DFT results

AgPdNiGa intermetallic (Pmmm); HSE12s; theoretical bandgap: 0.00 eV
CH3N3O2Se (P-1); HISS; theoretical bandgap: 5.80 eV
CrFeIr2 intermetallic (Pmmm); AM05 (remark: doubtful: it relaxed to a cell whose proportions differ from the given one's by over 8%); theoretical bandgap: 0.00 eV
magnesium zinc scandium selenide (MgZnSc4Se8) (F-43m), ε_biax = +0.5% in the (001) plane; PBEsol; theoretical bandgap: 0.42 eV
Lu2O5Sr3Te (P4/mmm); r²SCAN0; theoretical bandgap: 4.10 eV
C2SiTa (Pmm2); PBEsol; theoretical bandgap: 0.00 eV
rock-salt YN (Fm-3m), -0.8% biaxial strain in the (110) plane; r2SCAN; theoretical bandgap: 0.54 eV; vs experiment: unstrained YN (Fm-3m): band gap 1.5 eV
AgC5N6H3 (P21/c), ε = +2.4% along [001], all other strain components zero; DD-r²SCANH; theoretical bandgap: 4.16 eV
lead zinc oxide (PbZn7O8) (P3m1), ε_biax = +4.5% in the (0001) plane; PBEsol; theoretical bandgap: 0.76 eV
RbGeCl3 (R-3); evGW0@r²SCAN; theoretical bandgap: 6.98 eV; vs experiment: RbGeCl3 (P21/m): optical gap 3.9 eV (powder, UV-visible absorption edge)
indium magnesium oxide (In2Mg2O5) (P-3m1); rev-vdW-DF2; theoretical bandgap: 1.92 eV
LaLi3Al2 intermetallic (P6/mmm); sX-LDA; theoretical bandgap: 0.00 eV
La4Y2Ge3Se3 (C2/m); r²SCAN+SOC; theoretical bandgap: 0.00 eV
zinc nitride (Zn2N) (P42/mnm); HSE06; theoretical bandgap: 0.00 eV
Cu2S2SnTe (Imm2); r²SCAN+D3(BJ) (remark: doubtful: the gap is so narrow that the bands may be crossed or inverted); theoretical bandgap: 0.12 eV
CuAuSn intermetallic (I4/mmm), ε_biax = +2% in the (001) plane; v2-sregTM; theoretical bandgap: 0.00 eV
Ti5CrN6 (C2/m); HSEsol (remark: not the ground state); theoretical bandgap: 0.00 eV
Al2As5BGaIn (Cm); B1WC; theoretical bandgap: 1.34 eV
NiAuSn4 (P4/mmm), on the lattice of NiAuIn4; LDA; theoretical bandgap: 0.00 eV
alpha-GeS, +1.8% shear deformation between [100] and [010]; optB88-vdW; theoretical bandgap: 1.05 eV; vs experiment: unstrained GeS (Pnma): band gap 1.65 eV
Ni5Sn intermetallic (Cmmm), (001)-plane biaxial strain: +3%, cell clamped out of plane; LDA; theoretical bandgap: 0.00 eV
B2GeHf4Zn (P-6m2); HISS; theoretical bandgap: 0.00 eV
tungsten carbide (WC) (P4/nmm), ε_biax = +1.5% in the (100) plane; r2SCAN; theoretical bandgap: 0.00 eV; vs experiment: unstrained WC (P-6m2): band gap 0 eV (a metal, no gap)
Hf4S3Se7Sn (P3m1), [1-100] axis strained uniaxially by +1.6%; PBE0; theoretical bandgap: 1.65 eV